Computed values

* monoclinic Pt3NiZr4Ge4 [Pm, No. 6]: r2SCAN cell volume per atom 16.8 Å³ per atom
* orthorhombic Pd7Pt3 [Amm2, No. 38]: r2SCAN cell volume per atom 15.1 Å³ per atom
* monoclinic Ta2O5 (tantalum pentoxide) [C2/m, No. 12], +1.2% strain applied along the [100] axis: SevenNet-l3i5 (machine-learned potential) cell volume per atom 18.8 Å³ per atom; vs observed: unstrained Ta2O5 (Pmmm): volume 12.73 Å³/atom (diffraction)
* orthorhombic NiCoRuV [Pmmm, No. 47]: AM05 cell volume per atom 11.5 Å³ per atom
* monoclinic C6Cl2N4S2 [P21/c, No. 14], at p = 2 GPa: r2SCAN+D3(BJ) cell volume per atom 13.8 Å³ per atom; vs observed: C6Cl2N4S2 (P21/c) at ambient pressure: volume 15.53 Å³/atom (293 K, diffraction)
* hexagonal CoMnGe [P63/mmc, No. 194], -1.5% strain applied along the [11-20] axis: MACE-MPA-0 (machine-learned potential) cell volume per atom 12.5 Å³ per atom
* Mo2GaC MAX phase [P63/mmc], +1.5% uniaxial strain along [11-20]: TM cell volume per atom 13.2 Å³ per atom
* hexagonal Ta2Ca3O3S4 [P63, No. 173]: HSE12s cell volume per atom 18.6 Å³ per atom